At the SOGGA level, Er1 In2 N6 Sc3 in P3m1, No. 156 (remark: doubtful: the cell isn't fully relaxed) shows an average volume per atom of 12.0 A^3/atom. At the mBEEF level, β-tungsten monoboride shows an average volume per atom of 10.1 A^3/atom. When WB (I41/amd) is measured, the volume is 10.27 Å³/atom (diffraction). According to r²SCAN, Ag1 Cs1 F6 Pb1 in P312, No. 149 has an average volume per atom of 22.5 A^3/atom. According to LDA, Ag1 Al1 Si1 Te4 in I-4, No. 82 has an average volume per atom of 28.5 A^3/atom. According to HSE06+D3(BJ), S2 Se2 Sn1 V1 in P-3m1, No. 164 (-2% biaxial strain parallel to (0001)) has an average volume per atom of 20.1 A^3/atom. According to AM05, Ag2 Pt3 Sr1 in P6/mmm, No. 191 has an average volume per atom of 19.0 A^3/atom. At the PBEsol level, α-zinc diphosphide (-1.5% [001] uniaxial strain) shows an average volume per atom of 19.2 A^3/atom. As measured, unstrained ZnP2 (P41212) has a volume of 19.99 Å³/atom (diffraction). At the HSE06 level, rutile VO2 in P42/mnm (at 5 GPa) shows an average volume per atom of 9.5 A^3/atom. Experimentally, VO2 (P42/mnm) at ambient pressure has a volume of 9.77 Å³/atom (diffraction). According to PET-MAD-S 1.6 (machine-learned potential), Cd1 Mg1 O3 Zn1 in P3m1, No. 156 (external pressure of 5 GPa) has an average volume per atom of 12.7 A^3/atom. At the r2SCAN+D3(BJ)-ATM level, MgHg2Zn3O6 in P3m1 shows an average volume per atom of 13.3 A^3/atom. According to PET-OMat-S (machine-learned potential), Al4 As3 B1 Sb2 in R3m, No. 160 has an average volume per atom of 24.3 A^3/atom. According to AM05, Au3 Pd1 in Fmmm, No. 69 has an average volume per atom of 16.2 A^3/atom. At the optPBE-vdW level, Se5 Zr1 in Cmcm, No. 63 (-2.4% [001] uniaxial strain) shows an average volume per atom of 27.2 A^3/atom. According to GFN1-xTB (tight binding), rock-salt silver iodide has an average volume per atom of 28.9 A^3/atom. Measurements on AgI (P6mm) find a volume of 34.45 Å³/atom (diffraction). According to PET-MAD-S 1.6 (machine-learned potential), Ge1 In2 Te1 in I-42d, No. 122 (-0.8% biaxial strain parallel to (001)) has an average volume per atom of 32.2 A^3/atom. At the PET-OMAD-S (machine-learned potential) level, As2 Ca1 in P2_1/m, No. 11 shows an average volume per atom of 21.9 A^3/atom. According to HSEsol, 10H-silicon carbide in P3m1, No. 156 has an average volume per atom of 10.2 A^3/atom. As measured, it has a volume of 10.34 Å³/atom (diffraction). At the r²SCAN level, Au2 Ba1 P4 in Fddd, No. 70 (-1% biaxial strain parallel to (010)) shows an average volume per atom of 23.1 A^3/atom. As measured, unstrained Au2 Ba1 P4 (Fddd) has a volume of 22.54 Å³/atom (293 K, diffraction). At the r2SCAN+rVV10 level, mercury selenide (HgSe) in R3m, No. 160 shows an average volume per atom of 29.3 A^3/atom. Measurements on HgSe (F-43m) find a volume of 28.15 Å³/atom (diffraction). According to SevenNet-0 (machine-learned potential), NiPtCu2 in C2/m has an average volume per atom of 12.7 A^3/atom. At the SevenNet-l3i5 (machine-learned potential) level, Ag2 Au2 Ba1 Ca1 in P-3m1, No. 164 (external pressure of 4 GPa) shows an average volume per atom of 24.7 A^3/atom. According to HSE03+SOC, Ta3P5 in Cmcm has an average volume per atom of 17.5 A^3/atom. At the HSE06 level, La2 Rh1 in R-3m, No. 166 (-1.6% biaxial strain parallel to (0001)) shows an average volume per atom of 32.6 A^3/atom. According to PBEsol, As2 Ca1 Cs2 Mg1 in P-4m2, No. 115 has an average volume per atom of 32.7 A^3/atom. According to PBEsol+D3, chalcopyrite silver indium telluride has an average volume per atom of 31.7 A^3/atom. In experiments on it, the volume is 33.02 Å³/atom (diffraction). According to LDA, K1 Rb3 Se1 Te1 in R3m, No. 160 has an average volume per atom of 42.2 A^3/atom. At the PET-MAD-S 1.6 (machine-learned potential) level, Al2 Sc3 Zn1 in P4/mmm, No. 123 shows an average volume per atom of 19.0 A^3/atom. According to r²SCAN, magnesium nitride (Mg3N2) in P6_3/mmc, No. 194 has an average volume per atom of 12.5 A^3/atom. At the r²SCAN level, Ti3VC3N in Amm2 shows an average volume per atom of 9.6 A^3/atom. At the PET-OMAD-S+D3(BJ) (machine-learned potential) level, ScBiAs2Se4Te2 in Cm shows an average volume per atom of 24.5 A^3/atom. According to PBEsol, AlSb in F-43m (at 2 GPa) has an average volume per atom of 28.3 A^3/atom. Measurements on AlSb (F-43m) at ambient pressure find a volume of 28.86 Å³/atom (diffraction). According to LDA, Cd1 Mg1 Te3 Zn1 in P6_3mc, No. 186 has an average volume per atom of 30.9 A^3/atom.